DFT results

DFT-LDA run on Pd2Ni2SiGe3 in Pm, (001) plane strained biaxially by +3% finished: density of states within about 0.2 eV of the Fermi level = 0.281 states/eV per atom
r²SCAN run on Fe3ZnN in Pm-3m finished: net magnetic moment = 1.41 μB per atom [measured: saturation moment per atom = 0.9576 μB (5 K, magnetometry)]
rVV10 run on OsIrTe4 in P2/m finished: mean distance from the Te site to its 3 nearest neighbours = 2.710 Å
SevenNet-0 (machine-learned potential) run on Fe3Co2Mn in P-3m1 finished: formation energy = -0.05 eV per atom
SevenNet-l3i5 (machine-learned potential) run on CoCu2Al2 in R3m finished: formation energy = -0.11 eV per atom
GGA-PBE run on Sn4Se3STe4, 2D sheet, biaxially strained in plane by -1% finished: mean distance to the nearest neighbour = 2.779 Å, height between the outermost atoms = 3.443 Å, shortest distance from Sn to its first shell of neighbours = 2.652 Å, longest distance from Sn to its first shell of neighbours = 2.938 Å
revTPSS run on HfPtNi2Si4 in Pm (remark: doubtful: it includes the strain energy of another functional's geometry) finished: formation energy = -0.55 eV per atom
PET-OMAD-S (machine-learned potential) run on LaAgPbSb in P4/nmm, (110) plane strained biaxially by +4.5% finished: volume = 27.6 Å³ per atom
DFT-LDA run on AgCu5Sn2 in Pm finished: volume = 14.2 Å³ per atom
GGA-PBE run on Sc3InN4 in C2/m finished: shortest distance from Sc to its first shell of neighbours = 2.221 Å, longest distance from Sc to its first shell of neighbours = 2.296 Å
GGA-PBE run on Cs2PbSnBr6 in P4/mmm, (110) plane strained biaxially by -2.4% finished: strain normal to the (110) plane = 2.242 %
GGA-PBE run on IrCoNiAl in F-43m (remark: doubtful) finished: spin polarisation near the Fermi level = -58.35 %
GW (G₀W₀@PBEsol) run on rutile-type zirconium dioxide in P42/mnm finished: theoretical smallest direct gap = 5.106 eV [measured: ZrO2 (monoclinic, P21/c): smallest direct gap = 5.3 eV (electron energy loss spectroscopy)]
PBEsol+D3(BJ) run on Ge3Si3N8 in C2, +0.5% uniaxial strain along [100] (remark: doubtful) finished: hole mass (harmonic mean over directions) = 1.401 m_e
HSE06@PBE run on 8H-zinc sulphide, ε_biax = -3% in the (0001) plane, all other strains zero finished: theoretical band gap = 3.40 eV [measured: unstrained ZnS (8H, P63mc): band gap = 3.83 eV]
GGA-PBE run on Ta3TiC4 in Pmmm, +3% uniaxial deformation along [010], cell otherwise fixed finished: mean distance to the nearest neighbour = 2.215 Å, shortest distance from C to its first shell of neighbours = 2.206 Å, longest distance from C to its first shell of neighbours = 2.293 Å
MACE-MPA-0 (machine-learned potential) run on CsGaRe2O6 in P4/mmm finished: bulk modulus = 148 GPa
DFT-LDA run on Sr3SSe2 in P-6m2 finished: mean electron effective mass = 0.63 electron masses
SevenNet-l3i5 (machine-learned potential) run on InGaPSb in R3m, applied [0001]–[1-100] shear of +2.25% finished: energy relative to the unstrained cell = 0.874 meV/atom, shear stress = 0.439 GPa
GGA-PBEsol run on Ca3ZrCAs2 in P-6m2 (remark: doubtful) finished: density of states within about 0.2 eV of the Fermi level = 0.431 states/eV per atom
r²SCAN run on HfSn3S8 in R-3m finished: volume = 23.7 Å³ per atom
EAM (force field) run on Pt4Pd in R-3m finished: elastic constant C44 = 56.51 GPa
revPBE run on Ti2SiGe3 in C2 finished: density of states within about 0.4 eV of the Fermi level = 0.363 states/eV per atom
r²SCAN run on ZrSiSe in P4/nmm finished: shear modulus (Hill average) = 58.81 GPa, Young's modulus (Hill average) = 140.8 GPa, elastic constant C11 = 240.7 GPa, elastic constant C12 = 58.75 GPa, elastic constant C13 = 64.47 GPa, elastic constant C33 = 54.77 GPa